DFT results

Crystal & Space group & Case & Method & Remark & Result & experimental value \\
\hline
BaY2MnO5 & Immm & -1.6% uniaxial strain along [100] & PBEsol & - & DOS within ~0.2 eV of E$_{F}$ 0.231 states/eV per atom; spin polarisation near the Fermi level -50.70 %; largest single-site spin moment (m$_{max}$) 3.628 μB & - \\
Cr$_{2}$AlGaO$_{6}$ & R3 & - & PET-OMat-S (machine-learned potential) & not the ground state & bulk modulus B$_{0}$ 205 GPa & - \\
TlGaTe$_{2}$ & I4/mcm & - & LDA & - & mean atomic volume 28.9 Å^3/atom & volume 30.48 Å³/atom (diffraction) \\
Cd$_{3}$STe$_{2}$ & I$\bar{4}$m2 & +1% biaxial strain in the (100) plane & PET-OMAD-S (machine-learned potential) & - & mean atomic volume 31.1 Å^3/atom & - \\
InGaNAs & R3m & +2% biaxial strain in the (11-20) plane & PBEsol & - & mean atomic volume 18.9 Å^3/atom & - \\
Ni$_{3}$SO$_{6}$ & R3 & - & MACE-MPA-0 (machine-learned potential) & not the ground state & single-crystal elastic constant C44 82.45 GPa & - \\
InY$_{2}$AlN$_{4}$ & P3m1 & P3m1 order with 10% unlike pairs & PBEsol & - & mean atomic volume 15.3 Å^3/atom & - \\
TaNb$_{2}$VO$_{10}$ & Pm & - & PET-OMAD-S+D3(BJ) (machine-learned potential) & without LO-TO splitting & ω$_{max}$(Γ) 1046 1/cm & - \\
HgZnS$_{2}$ & P3m1 & +1% biaxial strain in the (10-10) plane, other dimensions held & PET-OMAD-S+D3(BJ) (machine-learned potential) & - & lowest q = 0 optical phonon frequency ν$_{opt}$ (minus sign if imaginary) 38.71 1/cm & - \\
SnCO$_{4}$ & I$\bar{4}$ & - & PET-OMAD-S (machine-learned potential) & - & mean atomic volume 12.4 Å^3/atom & - \\
TiCl$_{4}$ & P2/c & - & LDA & doubtful & hole eff. mass (directional harmonic avg.) 1.253 m_e & - \\
Y2O2Se & P-3m1 & -2% uniaxial strain along [0001] & HSE06@PBE & - & calculated E$_{g}$ 3.35 eV & - \\
BiAlO3 & R-3c & - & PBE+D3(BJ) & - & hole eff. mass (directional harmonic avg.) 1.032 m_e & - \\
Ni$_{4}$HCl & P2/m & - & PBE & - & density ρ 6.087 g cm⁻³; avg. NN distance r$_{NN}$ 1.889 Å; lattice parameter a 4.002 Å; b lattice parameter 2.808 Å; unit cell dimension c 6.837 Å; conventional unit cell angle β 105.6 deg & - \\
Zn2AsBr & R3m & +1.5% strain applied along the [11-20] axis & PET-OMAD-S (machine-learned potential) & - & mean atomic volume 25.0 Å^3/atom & - \\
CdI2 & - & sheet & PBE+D2 & - & electron affinity χ 3.76 eV & - \\